Simulation summary

ScAlO3 (space group R3c), (11-20) surface, 10.2 Å film by PBEsol → ionization energy 6.7 eV
Si5C3Ge2 (space group C2), (100) surface, 11.4 Å film by PBE (remark: doubtful: the cells may differ in a second way, such as a distortion that only some of them made, so their differences needn't come from the stated change) → ionization energy 4.5 eV
Al3NP2 (space group P3m1), (11-20) surface, 3.6 Å film by PBE+D3(BJ) → ionization energy 5.9 eV
In2AsSb (space group P3m1), (11-20) surface, 4.4 Å film by MS2 → ionization energy 5.3 eV
CuPt-type In0.5Ga0.5As, (11-20) surface plane, 12.5 Å film by r2SCAN → ionization energy 5.1 eV
1T-PtSe2 (space group No. 164), nanosheet, 2 layers by LDA → ionization energy 5.0 eV
wurtzite CuCl (space group No. 186), (10-10) surface plane, 6.6 Å film by PBE → ionization energy 5.2 eV
GeP (space group No. 12), nanosheet, 3 layers by PBE+D3(BJ) → ionization energy 4.8 eV
zinc-blende AlN, (110) surface plane, 18.5 Å film by r2SCAN → ionization energy 5.8 eV; vs observed: AlN (P63mc): ionisation energy = 9.5 eV (air-exposed epitaxial film, unchanged after sputter and anneal, synchrotron ARUPS)
ordered TaRhTe0.5S3.5, nanosheet by RPBE (remark: doubtful) → ionization energy 5.3 eV
TiO2(B) (space group C2/m), (110) surface, 7.2 Å film by PBE → ionization energy 7.3 eV; vs observed: TiO2 (P42/mnm): ionisation energy = 8.2 eV ((110) face)
BC8 Sn, (110) surface plane, 5.6 Å film, hydrogen-capped by PBEsol → ionization energy 4.8 eV